DFT results

According to PBEsol, MnP-type NiSi (+3% biaxial strain in the (001) plane) has a calculated electronic band gap of 0.00 eV. When unstrained NiSi (Pnma) is measured, the band gap is 0 eV (metallic, no gap).

According to LDA, PbZnSe2 (No. 166) has a bulk modulus B of 29 GPa.

According to LDA, MgZn2Te3 (No. 44) has an ε_s of 10.0.

According to PET-OMat-S (machine-learned potential), HoPtBi (F-43m) (remark: not the ground state) has a volume per atom of 25.3 Å3/atom.

At the MACE-MPA-0 (machine-learned potential) level, GaAs (No. 166) (on the lattice of GaP) (remark: without LO-TO splitting) shows a highest Γ-point phonon frequency of 298 cm⁻¹. Experiment gives unstrained GaAs (F-43m) a highest zone-centre phonon of 268.2 cm⁻¹ (far-infrared ellipsometry).

According to PET-OMat-S (machine-learned potential), VCoSi (No. 216) has a bulk modulus B of 190 GPa.

At the PBE+D3(BJ) level, HfSnS4 (No. 164) shows a lowest q = 0 optical phonon frequency ν_opt (minus sign if imaginary) of 26.16 cm⁻¹.

According to PET-MAD-S 1.6 (machine-learned potential), Zr6NiZn (No. 200) (+1.6% uniaxial strain along [111], other dimensions held) has an elastic strain energy of 2.212 meV atom⁻¹ and a longitudinal stress in uniaxial tension (+) or compression (−) of 2.163 GPa.

At the PBE level, Re2MoO9 (No. 65) shows a volume per atom of 14.9 Å3/atom.

At the PET-OMat-S (machine-learned potential) level, Zn8SSe4Te3 (No. 156) shows a lowest q = 0 optical phonon frequency ν_opt (minus sign if imaginary) of 21.53 cm⁻¹.

According to rSCAN, rock-salt SnSe (-1.2% biaxial strain in the (110) plane) has a volume per atom of 26.7 Å3/atom. Measurements on unstrained SnSe (Fm-3m) find a volume of 27.27 Å³/atom (diffraction).

At the PBEsol level, FeMnCdPb (P4mm) (at 3 GPa) shows a DOS within ~0.2 eV of E_F of 0.871 states/eV per atom, an average Fermi velocity of 2.705 10⁵ m/s, a spin polarisation in the vicinity of the Fermi level of -58.97 % and a maximum spin magnetic moment on a single atom of 3.424 μB.